DFT results

Calculations on Cd3Mg2S5 in R3m, rhombohedral with PBEsol yield a calculated Eg (direct) of 1.584 eV. With DD-RSH-CAM, we obtain for AlB2N2P in I-4m2 a calculated Eg (direct) of 2.440 eV. With rVV10, we obtain for Cl3F in Cmc21 (at 6 GPa) a calculated Eg (direct) of 1.908 eV. Calculations on Li2GeSiS4 in Fmm2, orthorhombic with HSE06 yield a calculated Eg (direct) of 2.486 eV. With HISS, we obtain for Sr4N2BrI in R-3m, rhombohedral a calculated Eg (direct) of 3.325 eV. Calculations on YTeBr in Pmmn, orthorhombic (+2% biaxial strain in the (001) plane) with GW (G0W0 from HSE06) yield a calculated Eg (direct) of 3.012 eV. Calculations on InSc5N6 in Pmmm, orthorhombic with PBEsol yield a calculated Eg (direct) of 0.363 eV. Calculations on TaKN2 in I-42d, tetragonal with LDA yield a calculated Eg (direct) of 2.493 eV. Measurements on TaKN2 (Pbca) find a band gap of 2.5 eV (powder, diffuse reflectance).